DFT results

Q: What does hybrid DFT (HSE06) give for ScAgNiGa (F-43m) (remark: doubtful: it includes the strain energy of another functional's geometry)?
A: The ΔE (vs. P63mc phase) is 54.11 meV per atom.

Task: estimate the r2SCAN+D3(BJ) result for C₄H₈N₁₀O₈ (No. 2) (at 1.5 GPa).
Answer: average volume per atom 8.9 Å³/atom
Experiment gives C4H8N10O8 (P-1) at ambient pressure a volume of 9.79 Å³/atom (296 K, diffraction).

Task: estimate the DFT (r2SCAN) result for HgTl2PbBr4 (C2/m).
Answer: unit cell dimension a 13.86 Å, b lattice parameter 4.531 Å, unit cell dimension c 9.454 Å, crystallographic density Dx 6.829 g/cm^3, nearest-neighbor distance averaged over all atoms 3.132 Å and angle β between the conventional lattice vectors a and c 111.5 °

Q: What does MVS give for 2H-tungsten disulphide (No. 194) (+1.2% shear strain between [11-20] and [1-100])?
A: The orientationally averaged effective hole mass (harmonic average) is 0.676 mₑ.
Experiment gives WS2 (single layer, P63/mmc) a hole mass of 0.4 m_e (monolayer, film, 110 K, ARPES).

Q: What does DFT (PBEsol) give for B2 GaRu (+1.5% biaxial strain in the (001) plane)?
A: The average volume per atom is 13.6 Å³/atom.
When unstrained GaRu (Pm-3m) is measured, the volume is 13.64 Å³/atom (diffraction).

Task: estimate the WC result for GaSr₄Si₃ (No. 25).
Answer: average DOS within approximately ±0.2 eV of the Fermi level 0.353 states/eV per atom

Task: estimate the DFT (PBEsol) result for Pb₂BeMgP₄ (No. 82).
Answer: lowest zone-center optical phonon frequency (negative if imaginary) 59.18 1/cm

Task: estimate the DFT (PBEsol) result for AgMo₃ (No. 223).
Answer: formation energy from the elements 0.37 eV/atom

Task: estimate the HSE06+BSE result for LuAlB2O6 (R-3) (+2.4% biaxial strain in the (0001) plane) (remark: doubtful).
Answer: Eb^exc of the direct-exciton ground state 2.279 eV, energy of the lowest optically active exciton 5.595 eV, E_onset (α = 10 μm⁻¹) 5.742 eV, reflectance (589 nm) 9.354 % and RI at 589 nm 1.881

Q: What does DFT (r2SCAN) give for CdTi₂I₄ (No. 12)?
A: The average volume per atom is 35.5 Å³/atom.

Task: estimate the rVV10 result for Pt₂SnS₃Se₃ (No. 156) (remark: doubtful: the gap is so narrow that the bands may be inverted).
Answer: CBM effective mass 0.47 mₑ

Q: What does DFT (PBEsol) give for Pt₄B (No. 166)?
A: The formation energy from the elements is -0.13 eV/atom.

Q: What does PET-OMAD-S+D3(BJ) (machine-learned potential) give for C₆H₈N₂O₂ (No. 14)?
A: The average volume per atom is 8.2 Å³/atom.
When it is measured, the volume is 9.13 Å³/atom (100 K, diffraction).

Task: estimate the DFT (r2SCAN) result for InGa₂As₂Sb (No. 156) (remark: doubtful: differences from other cells or methods may come from unequal k-meshes, smearings or other settings).
Answer: elastic constant C44 27.37 GPa

Task: estimate the DFT-LDA result for Mg3YLu2Co2Au (Amm2).
Answer: average DOS within approximately ±0.2 eV of the Fermi level 0.776 states/eV per atom

Task: estimate the MACE-MPA-0 (machine-learned potential) result for GaCoGe (No. 62) (-2.25% biaxial strain in the (001) plane, other dimensions held).
Answer: strain energy 13.14 meV per atom and mean biaxial stress (tension positive) -6.806 GPa

Q: What does GAM give for Sc4SbTe3S (Cm)?
A: The calculated E_gap is 0.00 eV.

Q: What does OFR2 give for Ti₅Co₄Nb (No. 123) (remark: doubtful)?
A: The net spin moment is 0.33 μB per atom.

Q: What does r2SCAN+D3(BJ) give for C₁₆H₁₂N₈Se₂ (No. 2) (remark: doubtful)?
A: The orientationally averaged effective hole mass (harmonic average) is 4.048 mₑ.

Q: What does DFT (PBEsol) give for Al₄BaO₇ (No. 15) (+1.2% uniaxial strain along [001])?
A: The CBM effective mass is 0.41 mₑ.

Q: What does hybrid DFT (HSE06) give for MoTaN₂ (No. 51)?
A: The average DOS within approximately ±0.2 eV of the Fermi level is 0.349 states/eV per atom, the Hill shear modulus is 204.5 GPa, the VRH Young's modulus is 519.9 GPa, the isotropic Poisson ratio (VRH) is 0.271, the polycrystalline P-wave velocity is 7.228 km s⁻¹ and the S-wave velocity of the polycrystalline material is 4.050 km s⁻¹.

Q: What does PBEsol0 give for AgAuCl₆ (No. 149) (+0.75% biaxial strain in the (0001) plane) (remark: doubtful)?
A: The calculated E_gap is 1.76 eV.

Task: estimate the rVV10 result for C₁₀H₄Cl₂N₄Se₄ (No. 14) (on the lattice of C10H4Cl2N4S4).
Answer: orientationally averaged effective hole mass (harmonic average) 1.613 mₑ

Task: estimate the GW (G₀W₀@PBE) result for Ti2AuAl (I4/mmm).
Answer: calculated E_gap 0.00 eV

Q: What does PET-OMAD-S (machine-learned potential) give for Ga₅InB₂P₈ (No. 160) (+1.6% uniaxial strain along [0001])?
A: The average volume per atom is 18.6 Å³/atom.

Task: estimate the MACE-MPA-0 (machine-learned potential) result for Cu₂Mn₂N (No. 123) (remark: without LO-TO splitting).
Answer: ω_max(Γ) 547 1/cm

Q: What does DFT (r2SCAN) give for Al₂CoIr₂VTi₂ (No. 115) (P-4m2 order with 100% unlike pairs)?
A: The unit cell dimension a is 4.294 Å, the unit cell dimension c is 6.090 Å, the crystallographic density Dx is 9.521 g/cm^3 and the nearest-neighbor distance averaged over all atoms is 2.616 Å.

Task: estimate the MACE-MPA-0 (machine-learned potential) result for AlAuPdHf (No. 216).
Answer: lowest zone-center optical phonon frequency (negative if imaginary) 73.39 1/cm

Task: estimate the MACE-MPA-0 (machine-learned potential) result for Ni₃SmB₂ (No. 191) (remark: doubtful: it relaxed to a cell whose proportions differ from the given one's by over 8%).
Answer: Hill shear modulus 94.01 GPa, VRH Young's modulus 240.2 GPa, elastic constant C11 302.1 GPa, elastic constant C12 80.32 GPa, elastic constant C13 139.6 GPa and elastic constant C33 304.4 GPa

Task: estimate the RPA@r2SCAN result for ZrCaSO₆ (No. 149).
Answer: formation energy from the elements -2.29 eV/atom

Q: What does PET-OMat-S (machine-learned potential) give for RuAl3Co2 (P3m1)?
A: The bulk modulus K is 128 GPa.

Task: estimate the DFT (PBEsol) result for Pt₄Cr (No. 2) (-1.2% biaxial strain in the (100) plane).
Answer: average volume per atom 14.3 Å³/atom